With r²SCAN, we obtain for YNi2GeP in I4mm a lattice constant a of 3.937 Å and a lattice constant c of 9.601 Å. In the lab, ZnN2O6 (Pa-3) shows a formation enthalpy of -483.7 kJ/mol (298 K). With r²SCAN, we obtain for ZnN₂O₆ in Pa3̄ an energy of formation of -0.59 eV/atom. Calculations on the (010) surface of Ge3SSeTe in Cm (7.9 Å film) with LDA yield an ionization energy of 4.97 eV. Calculations on a Cd substitutional on Li (13-fold site) in Li₂Sb in P31c (1 in 36) with r²SCAN yield a substitution energy of 0.94 eV. With PET-OMat-S (machine-learned potential), we obtain for a Zn₂HgMgS₄(112̄0) slab in R3m (3.9 Å film) a surface energy of 0.26 J/m2. With r²SCAN, we obtain for a neutral native Y interstitial in InY₅Se₄ in I4/m (30-atom cell) a density of states within about 0.4 eV of the Fermi level of 0.410 states/eV per atom. Experimentally, bulk Cu2SiS3 (Cc) has a band gap of 2.56 eV (powder). Calculations on the (100) surface of Cu2SiS3 in Cmc21 (10.8 Å film) with mBEEF yield a theoretical smallest direct gap of 2.228 eV. Calculations on the (11-20) surface of RuIrPd in P3m1 (4.1 Å film) with PET-OMAD-S (machine-learned potential) yield a surface energy of 2.74 J/m2. With GGA-PBEsol, we obtain for a Mn₄WNb(101̄0) slab in P3̄m1 (8.1 Å film) a net moment of 0.37 μB/atom. Calculations on CuPt₃Y₂Ge₄ in C222 with r²SCAN+rVV10 yield a density of states within about 0.4 eV of the Fermi level of 0.392 states/eV per atom. As measured, BaTiO3 (tetragonal, P4mm) has a band gap of 3.2 eV. Calculations on BaTiO3 in C2/m with optPBE-vdW yield a theoretical band gap of 3.78 eV. With r²SCAN, we obtain for the (100) surface of MgLaRhGe2 in I-4m2 (8.3 Å film) a mean distance to the nearest neighbour of 2.624 Å, a distance between the film's outermost nuclei of 6.510 Å and a shortest distance between two atoms of 2.461 Å.